DFT results

Within HSE06 hybrid DFT, spinel MgRh2O4 is found to have a least vertical distance from the electrons' band to the next, near its edge, in HSE06, up to 5 eV of 0.00 eV. The (011) surface of Cu2ZnGeTe2S2 in P1 was studied in r2SCAN meta-GGA, where its surface energy equals 0.38 J/m2. tetragonal LaPd4Si2 in P42/mnm, tetragonal was studied in r2SCAN meta-GGA, where its volume equals 17.0 Å³/atom. Within r2SCAN meta-GGA, tetragonal LiAlCl4 in P-42c, tetragonal is found to have a net magnetic moment of 0.00 μB/atom. A neutral vacant Cu site in orthorhombic Cu3AsSe4 in Pmn21, orthorhombic (Cu-rich) was studied in r2SCAN meta-GGA, where its formation energy equals 0.33 eV. monoclinic Cu2P7 in C2/m, monoclinic was studied in r2SCAN meta-GGA, where its formation energy equals -0.15 eV/atom. Measurements on Ca2Nb2O7 (P21) find a formation enthalpy of -3346 kJ/mol, or -3.153 eV/atom (298.15 K). Within r2SCAN+rVV10, cubic Ca2Nb2O7 in Fd-3m, cubic is found to have a formation energy of -3.21 eV/atom. the (111) orthorhombic FeB surface in Cmcm, orthorhombic (sites: 1) was studied in RPA, on RPBE's structures, where its adsorption energy of H in the RPA equals -0.23 eV, its adsorption energy of CO in the RPA equals -0.87 eV and its adsorption energy of H less that of CO in the RPA equals 0.65 eV. Within r2SCAN meta-GGA, the (140) surface of Cu11Sb3 in Amm2 is found to have a surface energy of 0.72 J/m2. Within r2SCAN+rVV10, orthorhombic K2C2O4 in Pbam, orthorhombic is found to have a density of 2.50 g/cm³, an energy above competing phases of 33 meV/atom and a cohesive energy of 5.28 eV/atom. cubic Y3AlO in Pm-3m, cubic was studied in r2SCAN+rVV10, where its net magnetic moment equals 0.00 μB/atom. Within r2SCAN meta-GGA, the (101) tetragonal Ni5Ir4 surface in I4/mmm, tetragonal is found to have a surface energy of 2.56 J/m2.